Simulation summary

Formula	Space group	Case	Method	Remark	Result	experimental value
orthorhombic Al3B4N6P	Imm2, No. 44	C-for-N substitution (site 4 of 6), doped with 8.33% carbon	PBE	-	density of states within about 0.4 eV of the Fermi level 0.105 states/eV per atom	-
Ba2YCu3O8	P4/mmm	Cs substituting for Ba, 1 in 4	SevenNet-0 (machine-learned potential)	-	substitution energy 5.2 eV	-
monoclinic Sn4S7Se	Cm, No. 8	ultrathin sheet, 2 ML	PBE+D3	-	calculated band gap 1.1 eV	-
L11 PtCu	R-3m	(11-20) surface, 8.2 Å film	r2SCAN	-	work function 4.9 eV	-
tetragonal SnAl3	I4/mmm, No. 139	(100) surface, 8.5 Å thick film	PBE	doubtful: it includes the strain energy of another functional's geometry	surface energy 0.5 J/m2	-
tetragonal Zn2BaP2	I4/mmm, No. 139	-	PBEsol	-	density of states within about 0.4 eV of the Fermi level 0.069 states/eV per atom	-
SnCdSb2	-	slab cut parallel to the (11-20) plane, ~7 Å thick, indexed on the ordered crystal's axes, outermost Sb replaced by As	PBEsol	doubtful: the k-mesh, or the interpolation on it, may be too coarse	density of states within about 0.2 eV of the Fermi level 0.485 states/eV per atom	-
quartz-type germanium oxide	-	-	PBEsol	-	lattice constant a 4.990 Å; lattice constant c 5.692 Å; density 4.246 g/cm³; mean distance to the nearest neighbour 1.754 Å; shortest distance between two atoms 1.754 Å	a = 4.987, c = 5.652 Å (diffraction), density 4.25 g/cm³ (hexagonal, 298 K)
tetragonal zinc(II) oxide	P42/mnm, No. 136	-	PBE	doubtful	mean electronic relative permittivity 5.210	ZnO (wurtzite, P63mc): electronic permittivity 3.72 (low temperature)
AlPS4	I-4	(100) surface, 5.5 Å film	HSEsol	-	calculated smallest direct gap 4.059 eV	-
strontium dihydride	-	slab cut parallel to the (001) plane, around 14 angstroms thick, outermost hydrogen swapped out for chlorine	PBE+D3(BJ)	-	electron affinity 2.5 eV	-
monoclinic VNbO5	Cm, No. 8	(010) surface, 9.2 Å thick film	r2SCAN+rVV10	-	electron affinity 4.9 eV	-
tetragonal InScN2	P-4m2, No. 115	-	LDA	-	energy of mixing from ScN and InN in the F-43m structure 1.858 meV/atom	-
rhombohedral ZnCdS2	R3m, No. 160	(11-20) surface, 6.0 Å thick film	MACE-MPA-0 (machine-learned potential)	-	surface energy 0.4 J/m2	-
MgZn3S4	Pmn21	(100) surface, 7.7 Å film	PBEsol	-	electron affinity 3.4 eV	-
orthorhombic Sn2ZrHfPb4O12	Amm2, No. 38	-	PBEsol	doubtful: it includes the strain energy of another functional's geometry	energy of mixing from Pb2ZrSnO6 and Pb2HfSnO6 in the Pmm2 structure 0.071 meV/atom	-
rhombohedral Sn2SeO3	R-3m, No. 166	-	r2SCAN	-	lattice constant a 6.856 Å; lattice constant c 15.13 Å	-
L10 PtCo	P4/mmm, No. 123	(110) surface, 11.3 Å thick film	PBE	-	density of states within about 0.2 eV of the Fermi level 1.308 states/eV per atom; spin polarisation near the Fermi level -64.04 %; largest spin moment on one atom 2.025 μB	-
WMoSe2Te2	Pmn21	sheet, 1 layer	PBE+D3(BJ)	-	formation energy -0.2 eV/atom	-
orthorhombic PtHfGe2	Pmn21, No. 31	(100) surface, 5.8 Å thick film	PBE	doubtful	density of states within about 0.2 eV of the Fermi level 0.324 states/eV per atom	-
orthorhombic barium monosilicide	Cmcm, No. 63	(100) surface, 9.9 Å thick film	revPBE+D3(BJ)	doubtful: it includes the strain energy of another functional's geometry	surface energy 1.0 J/m2	-
rhombohedral ZnCdO2	R3m, No. 160	(11-20) surface, 3.4 Å thick film	PBE	-	mean distance to the nearest neighbour 1.914 Å; distance between the film's outermost nuclei 1.921 Å; shortest distance between two atoms 1.839 Å	-
rhombohedral TiZr2HfN4	R3m, No. 160	O-for-N substitution (next to 3 Hf and 3 Ti), site fraction 1/16	PBE	-	substitution energy -1.5 eV	-
rhombohedral ZnMnSe2	R3m, No. 160	-	PBE	-	largest spin moment on one atom 4.255 μB	-
orthorhombic AlNaSi	Cmme, No. 67	As-for-Si substitution, -1% biaxial strain in the (110) plane, 1/8 doping	PET-OMat-S (machine-learned potential)	-	substitution energy -0.9 eV	-
zinc telluride	-	(110) surface, 6.4 Å thick film	PBEsol	-	mean distance to the nearest neighbour 2.589 Å; distance between the film's outermost nuclei 4.656 Å; shortest distance between two atoms 2.576 Å	-
triclinic WNbTa2O8	P-1, No. 2	-	r2SCAN	-	formation energy -2.6 eV/atom	-
trigonal SnPb2Se3	P-3m1, No. 164	-	PBEsol	-	formation energy -0.5 eV/atom	-
triclinic SnGeCSi5	P1, No. 1	neutral Si monovacancy (site 4 of 5), cell size N_atoms = 32	optB88-vdW	-	density of states within about 0.4 eV of the Fermi level 0.178 states/eV per atom	-
In2Ga2As2SbP	Pm	-	PBEsol	doubtful	shear modulus (Hill average) 31.82 GPa; Young's modulus (Hill average) 80.95 GPa; Poisson's ratio (Hill average) 0.272; Vickers hardness (empirical estimate) 4.805 GPa; longitudinal speed of sound in a polycrystal 4.356 km/s; transverse speed of sound in a polycrystal 2.438 km/s	-
orthorhombic CrGeTe2	Pnnm, No. 58	(001) surface, 6.1 Å thick film	LDA	-	net magnetic moment 1.0 μB/atom	-
PtSn2S3Se3	-	neutral S-on-Sn antisite (next to 3 S and 3 Se) in a sheet, pure-element reservoirs, 27-atom supercell	r2SCAN+SOC	doubtful: it includes the strain energy of another functional's geometry	formation energy 2.9 eV	-